{"compound": "Se", "space_group": "C2/m", "system": "at 6 GPa", "experiment": "Se (P21/c) at ambient pressure: volume 29.81 Å³/atom (299 K, diffraction)", "method": "r²SCAN", "volume [Å³/atom]": 21.0}
{"compound": "cubic ScN", "system": "-0.75% biaxial strain in the (001) plane", "experiment": "unstrained ScN (B1, Fm-3m): density 4.21 g/cm³", "method": "GGA-PBE", "density [g/cm³]": 4.327, "mean distance to the nearest neighbour [Å]": 2.236, "shortest distance from N to its first shell of neighbours [Å]": 2.236, "longest distance from N to its first shell of neighbours [Å]": 2.262, "strain normal to the (001) plane [%]": 0.406}
{"compound": "ordered Al₀.₅In₀.₅N", "space_group": "P4/mmm", "method": "PET-OMat-S (machine-learned potential)", "elastic constant C44 [GPa]": 165.3}
{"compound": "L12-ordered NiPt₃", "method": "SCAN", "volume [Å³/atom]": 13.8}
{"compound": "Nb1 Sb1 Te4", "space_group": "P-6m2", "system": "-1.2% uniaxial strain along [1-100]", "method": "PBE+D3(BJ)", "lattice constant a [Å]": 3.647, "lattice constant c [Å]": 14.20, "density [g/cm³]": 7.308, "mean distance to the nearest neighbour [Å]": 2.909, "shortest distance from Nb to its first shell of neighbours [Å]": 2.789, "longest distance from Nb to its first shell of neighbours [Å]": 2.799}
{"compound": "Cl4 Mn1 Na2", "space_group": "Pbam", "system": "-1.5% uniaxial strain along [001]", "method": "GGA-PBE", "longest distance from Mn to its first shell of neighbours [Å]": 2.587, "mean transverse strain [%]": 0.464}
{"compound": "ordered Sn₀.₅Ge₀.₅N", "space_group": "I-42d", "method": "DFT-LDA", "remark": "doubtful", "density of states within about 0.2 eV of the Fermi level [states/eV per atom]": 0.042}
{"compound": "EuNd3Co3Ge8", "space_group": "Pmm2", "method": "PBE+U", "volume [Å³/atom]": 19.8}
{"compound": "Al1 Nb1 O7 Sr3", "space_group": "I4mm", "method": "GGA-PBEsol", "formation energy [eV/atom]": -3.04}
{"compound": "zincite (ZnO)", "system": "+2% uniaxial strain along [11-20]", "experiment": "ZnO (P63mc): highest zone-centre phonon 552 cm⁻¹ (the silent B1 mode, at 10 K, by inelastic neutron scattering, on a single crystal)", "method": "GGA-PBE", "remark": "without LO-TO splitting", "highest zone-center phonon [cm-1]": 506}
{"compound": "Al1 As1 Ga1 Sb1", "space_group": "Cm", "method": "GGA-PBE", "formation energy [eV/atom]": -0.26}
{"compound": "GeSi2C2Sn", "space_group": "Cm", "system": "+1% uniaxial strain along [010]", "method": "r²SCAN", "volume [Å³/atom]": 15.3}
{"compound": "Al6 N8 Si1 Zn1", "space_group": "Pm", "method": "GGA-PBE", "bulk modulus [GPa]": 192}
{"compound": "Ga3 Se2 Te1", "space_group": "Cm", "system": "-3.6% biaxial strain in the (001) plane", "method": "MACE-MPA-0+D3(BJ) (machine-learned potential)", "energy relative to the unstrained cell [meV/atom]": 16.42, "mean in-plane stress, positive in tension [GPa]": -2.982}
{"compound": "Au1 O7 P2 Sb1", "space_group": "C2", "method": "GGA-PBEsol", "electron effective mass [m_e]": 1.17}
{"compound": "wurtzite LiBr", "space_group": "P6₃mc", "experiment": "LiBr (Fm-3m): volume 20.81 Å³/atom (diffraction)", "method": "r2SCAN+D3(BJ)", "volume [Å³/atom]": 24.3}
{"compound": "ordered Ge₀.₂Si₀.₈C", "space_group": "Cm", "method": "PET-OMat-S (machine-learned potential)", "volume [Å³/atom]": 10.8}
{"compound": "vacancy-ordered double perovskite Rb₂TiCl₆", "space_group": "Fm-3m", "experiment": "volume 27.13 Å³/atom (diffraction)", "method": "PET-MAD-S 1.6 (machine-learned potential)", "volume [Å³/atom]": 27.9}
{"compound": "TaW2MoN4", "space_group": "Amm2", "method": "PW91", "density of states within about 0.2 eV of the Fermi level [states/eV per atom]": 0.445}
{"compound": "Al2 Ni1 Rh1", "space_group": "P4/mmm", "method": "PW91", "density of states within about 0.2 eV of the Fermi level [states/eV per atom]": 0.418, "mean Fermi velocity [10⁵ m/s]": 4.807}
{"compound": "Co8GeSi7", "space_group": "Pm", "method": "GGA-PBE", "mean distance from the Co site to its 10 nearest neighbours [Å]": 2.513}
{"compound": "Na1 O3 P1", "space_group": "R3m", "experiment": "Na1 O3 P1 (phase not stated): formation enthalpy -288.6 kcal/mol (298 K)", "method": "rev-vdW-DF2", "formation energy [eV/atom]": -2.04}
{"compound": "Mo3 S6 Te2 W1", "space_group": "Imm2", "method": "r2SCAN+D3(BJ)", "longest distance from Te to its first shell of neighbours [Å]": 2.708}
{"compound": "ordered In₀.₅Ga₀.₅Sb", "space_group": "P3m1", "system": "-3% biaxial strain in the (0001) plane", "method": "GGA-PBE", "lowest optical phonon at the zone centre (negative if imaginary) [cm⁻¹]": 30.29}
{"compound": "TiRuPd2Si8", "space_group": "P2/m", "system": "at 4 GPa", "method": "r²SCAN", "volume [Å³/atom]": 15.2}
{"compound": "Al2 C1 N1 Ti4", "space_group": "P-3m1", "method": "vdW-DF-C09", "calculated band gap [eV]": 0.00}
{"compound": "Cu3Se2", "space_group": "P-421m", "system": "+4.5% shear strain between [001] and [110]", "method": "GGA-PBEsol", "mean distance to the nearest neighbour [Å]": 2.409, "shortest distance from Se to its first shell of neighbours [Å]": 2.384, "longest distance from Se to its first shell of neighbours [Å]": 2.524}
{"compound": "graphite (C)", "space_group": "P6₃/mmc", "system": "-1.6% biaxial strain in the (0001) plane", "experiment": "unstrained C (P63/mmc): volume 8.82 Å³/atom (diffraction)", "method": "DFT-LDA", "volume [Å³/atom]": 8.2}
{"compound": "As1 In6 Sb5", "space_group": "P-4m2", "method": "GGA-PBE", "formation energy [eV/atom]": -0.13}
{"compound": "TiO₂-II", "experiment": "TiO2 (anatase, I41/amd): hole mass 0.8 m_e (298 K)", "method": "optB88-vdW", "hole mass (harmonic mean over directions) [m_e]": 1.143}
{"compound": "spinel MgGa₂O₄", "system": "+1% biaxial strain in the (001) plane", "method": "GGA-PBE", "calculated smallest direct gap [eV]": 3.010}
{"compound": "C4 Nb1 Ti1 W2", "space_group": "Pmm2", "method": "GGA-PBE", "density of states within about 0.2 eV of the Fermi level [states/eV per atom]": 0.678}